How well do first-principles methods describe La3SbI3 (I4132)?

Volume
- calculated, r2SCAN: 38.9 Å³/atom
- calculated, r2SCAN+rVV10: 37.83 Å³/atom
- expt.: 37.27 Å³/atom (diffraction)